First-principles data

Q: What does DFT (PBEsol) give for FeCu₂SiTe₄ (Fmm2)?
A: The longest center-to-vertex distance in the Cu coordination polyhedron is 2.530 Å.

Q: What does DFT (PBE) give for Y2ScBN4 (I4/mmm) (remark: without LO-TO splitting)?
A: The highest optical phonon frequency at Γ is 788 cm⁻¹.

Q: What does DFT-LDA give for AlPO4 (I-4) (-2.25% biaxial strain in the (001) plane, other dimensions held)?
A: The E_strained − E_unstrained is 1.645 meV/atom and the mean in-plane stress σ∥ (positive = tensile) is -0.869 GPa.

Q: What does PBE+U give for Pd₂₀Gd₃As₆ (Fm3̄m)?
A: The largest single-site spin moment (m_max) is 6.900 μ_B.

Task: estimate the AM05 result for MoGa4 (Immm).
Answer: calculated band gap Eg 0.00 eV

Task: estimate the DFT (PBEsol) result for NiLa₂O₄ (Fmmm) ((110)-plane biaxial strain: +2.4%, cell clamped out of plane).
Answer: total magnetic moment per atom 0.00 Bohr magnetons per atom

Measurements on Ag (P63/mmc) find a volume of 17.81 Å³/atom (diffraction).
Task: estimate the GFN1-xTB (tight binding) result for 2H-Ag.
Answer: V/N 18.9 Å3/atom

Task: estimate the PBE+D3(BJ) result for In2TeSe (R3m).
Answer: average nearest-neighbour interatomic distance 2.756 Å, a 4.190 Å, c-axis lattice parameter 25.45 Å and mean bond length between the In site and its 4 nearest neighbours 2.772 Å

Task: estimate the DFT (PBE) result for ZrTiPb₂O₆ (P4/mmm).
Answer: a 5.747 Å, c-axis lattice parameter 4.106 Å, mass density 7.953 g cm⁻³ and average nearest-neighbour interatomic distance 2.173 Å

Measurements on InTe (Fm-3m) find a volume of 29.22 Å³/atom (diffraction).
Q: What does PET-OMAD-S+D3(BJ) (machine-learned potential) give for InTe (C2/m)?
A: The V/N is 27.8 Å3/atom.

Q: What does DFT (PBEsol) give for ordered Rb₀.₄K₀.₆Cl (C2/m) ((001)-plane biaxial strain: +2%, cell clamped out of plane) (remark: doubtful)?
A: The directionally averaged hole effective mass (harmonic mean) is 1.418 m₀.

Task: estimate the PBE+D3(BJ) result for orthorhombic SiS2 (Ibam).
Answer: lowest q = 0 optical phonon frequency ν_opt (minus sign if imaginary) 83.70 cm⁻¹, ⟨ε∞⟩ 4.275 and polarization-averaged long-wavelength refractive index 2.067